Calculated properties

r2SCAN+D3(BJ) run on In5P2AsSb2 [#8] (remark: doubtful: the gap is so narrow that the bands may be crossed or inverted) finished: calculated smallest direct gap = 0.121 eV
PBE run on ferroelectric LiTaO3 [#161] (remark: doubtful: it includes the strain energy of another functional's geometry) finished: formation energy = -2.68 eV/atom [measured: formation enthalpy = -1416 kJ/mol (rhombohedral, powder, 298 K, oxide melt solution calorimetry with thermochemical cycle)]
PBEsol run on SrCaTa2O6 [I-42m], +1.5% biaxial strain in the (110) plane finished: lattice constant a = 5.618 Å, lattice constant c = 8.168 Å, density = 7.546 g/cm³, mean distance to the nearest neighbour = 2.136 Å, shortest distance from Ta to its first shell of neighbours = 2.001 Å, longest distance from Ta to its first shell of neighbours = 2.043 Å
HSE06@PBE run on GaI3O9 [#173], under biaxial strain of +3.6% in the (0001) plane finished: calculated smallest direct gap = 4.796 eV [measured: unstrained GaI3O9 (P63): optical gap = 3.94 eV (at an unstated temperature, by optical measurement)]
MACE-MPA-0 (machine-learned potential) run on CuInO2 [#99] finished: formation energy = -0.88 eV/atom
RPBE run on HfIr3 [Pm-3m] finished: volume = 15.8 Å³/atom [measured: volume = 15.13 Å³/atom (diffraction)]
PBE run on CsLiH4SO5 [#8], under biaxial strain of -3% in the (001) plane finished: volume = 12.9 Å³/atom [measured: unstrained CsLiH4SO5 (Cm): volume = 12.84 Å³/atom (diffraction)]
MACE-MPA-0 (machine-learned potential) run on TiNbCo3Al3 [#166] finished: lowest optical phonon at the zone centre (negative if imaginary) = -68.03 cm⁻¹